| Formula | Space group | System | expt. | Theory | Remark | Result |
|---|---|---|---|---|---|---|
| trigonal Cs2F6LiRh | #164 | - | - | PET-MAD-S 1.6 (machine-learned potential) | - | volume per atom 17.2 Å³ per atom |
| trigonal C2SiZr | #156 | - | - | LDA | doubtful: it includes the strain energy of another functional's geometry | enthalpy of formation 0.00 eV/atom |
| trigonal GaIn2P2Sb | #156 | - | - | PBEsol | - | volume per atom 26.5 Å³ per atom |
| trigonal Re2SSeTe2 | #156 | - | - | r2SCAN+SOC | doubtful | magnetic moment 0.19 Bohr magnetons per atom |
| monoclinic GeO8Si3 | #12 | - | - | HSE06 | - | calculated Eg^dir 6.117 eV |
| LaPtBiO6 | P312 | - | - | HSE06 | - | enthalpy of formation -1.59 eV/atom |
| cubic MoNb2V | #225 | - | - | GW (G0W0@PBEsol) | - | mean density of states in a window of roughly ±0.2 eV centred on EF 1.263 states/eV per atom; mean carrier speed at the Fermi energy 4.957 10⁵ m/s |
| MgZn3O2S2 | C2 | - | - | PBEsol | - | longitudinal wave speed cL in a polycrystal 5.788 km s⁻¹; polycrystalline shear wave velocity 2.776 km s⁻¹; elastic-constant Debye temperature TD 374.0 K |
| orthorhombic Ir3Mg | #44 | -1.5% (001) biaxial strain | - | r²SCAN | - | distance from magnesium to the furthest atom in its first coordination sphere 2.825 Å; out-of-plane strain normal to (001) 1.183 % |
| monoclinic AlCoSi | #11 | - | - | HSE06 | - | enthalpy of formation -0.29 eV/atom |
| orthorhombic MoPt2 | #71 | -0.5% strain applied along the [100] axis | unstrained MoPt2 (Immm): volume 15.06 Å³/atom (diffraction) | PET-OMat-S (machine-learned potential) | - | volume per atom 15.3 Å³ per atom |
| B19 PtTi | - | +1% (001) biaxial strain | - | MACE-MPA-0 (machine-learned potential) | - | E_strained − E_unstrained 2.885 meV/atom; ⟨σ∥⟩ (tension positive) 2.886 GPa |
| zircon LuO4V | - | +2.4% (001) biaxial strain | unstrained LuO4V (I41/amd): band gap 3.8 eV (single crystal) | r²SCAN | - | calculated band gap Eg 3.35 eV |
| Ba2Sb2O2Te3 | C2/m | - | - | PBEsol | doubtful | orientationally averaged effective hole mass (harmonic average) 0.236 m₀ |
| rhombohedral Al3InO8Zn2 | #166 | - | - | r²SCAN | - | unit-cell parameter a 5.784 Å; c-axis lattice parameter 14.82 Å; volumetric mass density 5.274 g/cm3; mean nearest-neighbour distance 1.943 Å |
| trigonal CInNSi | #156 | - | - | sX-LDA | - | calculated Eg^dir 2.210 eV |